DFT results

Within PBEsol+U, 2H-InCuO$_2$ in P6$_3$/mmc, hexagonal is found to have an atomic volume of 13.7 A^3/atom. In experiments on InCuO2 (R-3m), the volume is 13.60 Å³/atom (diffraction). Within PBEsol, MoNiSn in P6$_3$/mmc, hexagonal is found to have an atomic volume of 15.1 A^3/atom. B11 TiAg in P4/nmm, tetragonal was studied in HSE06, where its atomic volume equals 17.3 A^3/atom. Measurements on TiAg (P4/mmm) find a volume of 17.17 Å³/atom (diffraction). Cd$_3$S$_2$Te in I-4m2, tetragonal was studied in PET-OMat-S (machine-learned potential), where its atomic volume equals 29.3 A^3/atom. Within MACE-MPA-0 (machine-learned potential), Zr$_3$AgZn$_2$ in P4/mmm, tetragonal is found to have an atomic volume of 19.1 A^3/atom. ZnAl$_2$ZrN$_4$ in Pm, monoclinic was studied in MS1, where its atomic volume equals 12.1 A^3/atom. Be$_2$Pb$_2$P$_3$Sb in C2, monoclinic was studied in HISS+SOC, where its atomic volume equals 22.1 A^3/atom. ZrSn$_2$S$_2$Se$_4$ in P3m1, trigonal was studied in rVV10, where its atomic volume equals 25.7 A^3/atom. ScTaO$_4$ in C2/c, monoclinic was studied in rev-vdW-DF2, where its atomic volume equals 11.1 A^3/atom. Within PBEsol, Ni$_2$WCu in P4/mmm, tetragonal is found to have an atomic volume of 11.9 A^3/atom. Within rVV10, Hf$_2$H$_4$Se$_3$S in Cm, monoclinic is found to have an atomic volume of 20.6 A^3/atom. Within HSE06, MgScCo2Ni2 in Imm2 is found to have an atomic volume of 14.0 A^3/atom. In$_2$Te$_2$BrI in Cm, monoclinic was studied in SCAN+rVV10, where its atomic volume equals 37.3 A^3/atom. Within PET-OMat-S (machine-learned potential), Sn4S7Se in R3m (at 3 GPa) is found to have an atomic volume of 23.1 A^3/atom. K2ThBr6 in P-31m (-1% uniaxial strain along [11-20]) was studied in r2SCAN+D3(BJ), where its atomic volume equals 39.7 A^3/atom. Ge$_2$N$_2$O in I4/mmm, tetragonal was studied in WC, where its atomic volume equals 13.8 A^3/atom. In the lab, Ge2N2O (Cmc21) shows a volume of 13.68 Å³/atom (diffraction).